Calculated properties

Within DFT (r2SCAN), BaPbScTiO6 (F-43m) is found to have a formation energy of -2.81 eV/atom. C6H8B2O4 (P-1) ((010) in-plane biaxial strain of +1.2%) was studied in HSE06+D3, where its lattice constant a equals 4.976 Å, its lattice constant b equals 5.197 Å, its lattice constant c equals 7.348 Å, its density equals 1.523 g/cm³, its mean distance to the nearest neighbour equals 1.102 Å and its shortest distance from B to its first shell of neighbours equals 1.364 Å. In experiments on C6H8B2O4 (P-1), a = 4.989, b = 5.305, c = 7.368 Å (293 K, X-ray diffraction, on the paper's own axes). CaAg2Ge2 (I4/mmm) was studied in HSE03, where its density of states within about 0.2 eV of the Fermi level equals 0.259 states/eV per atom. Ag2ZnSiS4 (Pc) was studied in DFT-PBEsol, where its electron effective mass equals 0.19 m_e. ordered Ca2Ir2GaSi0.5Ge0.5 (I4mm) was studied in DFT-PBEsol, where its density of states within about 0.4 eV of the Fermi level equals 0.441 states/eV per atom. CaCu3O4 (Cmmm) (uniaxial strain ∥ [010]: -1.5%) was studied in DFT (r2SCAN), where its volume equals 11.9 Å³/atom. CoNiCu (P3m1) was studied in MACE-MPA-0 (machine-learned potential), where its formation energy equals 0.06 eV/atom. Within hybrid DFT (HSE06), Zr2HgAl (P4/mmm) is found to have a density of states within about 0.2 eV of the Fermi level of 0.479 states/eV per atom and a mean Fermi velocity of 6.262 10⁵ m/s.